DFT results

Within r2SCAN, Y6MoO12 in R-3 (-3% uniaxial strain along [11-20]) is found to have a calculated bandgap of 2.60 eV.
Y3Ru2Ni in P4/mmm (-1% isotropic strain within the (110) plane) was studied in SevenNet-0 (machine-learned potential), where its strain-induced change in total energy equals 1.278 meV/atom and its average in-plane stress (tensile positive) equals -1.065 GPa.
Within PET-OMat-S (machine-learned potential), MgPd2In3 in P6/mmm (remark: without LO-TO splitting) is found to have a top zone-centre optical mode of 233 cm-1.
Within optB88-vdW, tetragonal YSi2 is found to have a lowest zone-center optical phonon frequency (negative if imaginary) of 91.24 cm-1.
K2Ag2TiSe4 in C222 was studied in rMS-RPBEl, where its hole conductivity effective mass (directional harmonic mean) equals 0.678 m_e.
Within PBEsol, WIr2Ni in P4/mmm is found to have a volume of 13.6 Å³ per atom.
BaPbBO3Br in P3 (+2.4% biaxial strain in the (0001) plane, other dimensions held) was studied in r2SCAN, where its static ε_r equals 9.1.
W3SSe5 in P3m1 was studied in rev-vdW-DF2 (remark: doubtful: it includes the strain energy of another functional's geometry), where its formation energy equals -0.34 eV per atom.
Within EAM (force field), ZrNi6Al in P4/mmm (remark: without LO-TO splitting) is found to have a top zone-centre optical mode of 325 cm-1.
Within MACE-MPA-0 (machine-learned potential), CaBiO2I in Cmcm is found to have a volume of 22.2 Å³ per atom.
Within HSE06, Sc2MoAl2Ga in C2/m (+3.6% shear strain between [010] and [100]) is found to have a calculated bandgap of 0.00 eV.
Within r2SCAN, Nb3RuCN3 in Pm (fixed Mo3RuCN3 cell) is found to have a calculated bandgap of 0.00 eV.
Within PBEsol, chalcopyrite CuAlTe2 is found to have a volume of 26.8 Å³ per atom.
When AlF3 (R-3c) is measured, the volume is 10.90 Å³/atom (diffraction). Within r2SCAN, alpha-AlF3 is found to have a volume of 10.7 Å³ per atom.
Ba2MoZnN in P4/mmm was studied in HISS (remark: doubtful), where its lowest zone-center optical phonon frequency (negative if imaginary) equals 30.20 cm-1.
Ti8Mo2NiPt in I4/mmm was studied in vdW-DF-C09, where its N(E) within ~0.4 eV of E_F equals 1.308 states/eV per atom.